Calculated properties

We ran r2SCANh on HMoNbO6 (P1) and found that its atomic volume is 12 Å^3/atom.
We ran r2SCAN+rVV10 on Cl4I2K2Te (C2/m) and found that its atomic volume is 33 Å^3/atom.
We ran DFT (r2SCAN) on Cd3LaPt2 (P6/mmm) and found that its atomic volume is 21 Å^3/atom.
We ran r2SCAN+rVV10 on rubidium arsenide (Rb3As) (P63/mmc) and found that its atomic volume is 42 Å^3/atom.
We ran r2SCAN+rVV10 on Sr2Ag (I4/mmm) and found that its atomic volume is 37 Å^3/atom.
We ran DFT (r2SCAN) on GaHfF7 (C2/m) and found that its atomic volume is 12 Å^3/atom.
We ran DFT (r2SCAN) on Na4Cr2O8·3H2O (Fdd2) and found that its atomic volume is 11 Å^3/atom.
We ran r2SCAN+rVV10 on KIBr2Cl2 (Fmmm) and found that its atomic volume is 34 Å^3/atom.
We ran DFT (r2SCAN) on zinc aluminum telluride (ZnAl2Te4) (I-4) and found that its atomic volume is 31 Å^3/atom.
When Pb2PoSe (R-3m) is calculated with DFT (r2SCAN), the atomic volume is 33 Å^3/atom.
We ran DFT (PBE) on LiRuScZr (F-43m) and found that its atomic volume is 18 Å^3/atom.
We ran DFT (r2SCAN) on NaAu4Al4 (I422) and found that its atomic volume is 20 Å^3/atom.
When CaIn7Sn (Cmmm) is calculated with DFT (r2SCAN), the atomic volume is 26 Å^3/atom.
We ran DFT (r2SCAN) on Li2NiSn2 (I41/amd) and found that its atomic volume is 18 Å^3/atom.
We ran DFT (PBE) on Cs2GeI4 (Cmcm) and found that its atomic volume is 49 Å^3/atom.
We ran r2SCAN+rVV10 on Bi2KPo2 (R-3m) and found that its atomic volume is 38 Å^3/atom.
We ran hybrid DFT (HSE06) on Ba2PtThO6 (Fm-3m) and found that its atomic volume is 15 Å^3/atom.
We ran DFT (r2SCAN) on KO3Sn2Tl (Cm) and found that its atomic volume is 22 Å^3/atom.
When Cu2Ir3Pt4 (P-3m1) is calculated with r2SCAN+rVV10, the atomic volume is 14 Å^3/atom.
When cesium lithium molybdate (CsLiMoO4) (R3) is calculated with r2SCAN+rVV10, the atomic volume is 20 Å^3/atom.
We ran r2SCAN+rVV10 on Cl2Cs4O (C2/m) and found that its atomic volume is 35 Å^3/atom.
When zinc oxide (ZnO) is calculated with hybrid DFT (HSE06), the atomic volume is 12 Å^3/atom. Measurements on it find a volume of 11.90 Å³/atom (293 K, diffraction).
When Cl4K2Mg (I4/mmm) is calculated with r2SCAN+rVV10, the atomic volume is 27 Å^3/atom.
When Pb3Y (Pm-3m) is calculated with DFT (r2SCAN), the atomic volume is 29 Å^3/atom. In experiments on it, the volume is 28.05 Å³/atom (diffraction).
When antifluorite beryllium carbide is calculated with hybrid DFT (HSE06), the atomic volume is 7 Å^3/atom. When Be2C (Fm-3m) is measured, the volume is 6.77 Å³/atom (diffraction).
When LiLuPd2 (Fm-3m) is calculated with DFT (r2SCAN), the atomic volume is 17 Å^3/atom.
When Sb3TiY2 (R-3m) is calculated with DFT (PBE), the atomic volume is 27 Å^3/atom.
When AuCsSe2 (C2/c) is calculated with r2SCAN+rVV10, the atomic volume is 33 Å^3/atom.
When Cs2I4Sr (I4/mmm) is calculated with r2SCAN+rVV10, the atomic volume is 54 Å^3/atom.
We ran DFT (r2SCAN) on Li2InSn2 (I4/mmm) and found that its atomic volume is 21 Å^3/atom.
We ran DFT (r2SCAN) on LiRh3Tc2 (P-6m2) and found that its atomic volume is 14 Å^3/atom.
We ran DFT (r2SCAN) on WCoB (Pnma) and found that its atomic volume is 10 Å^3/atom. Experiment gives WCoB (Pnma) a volume of 10.20 Å³/atom (diffraction).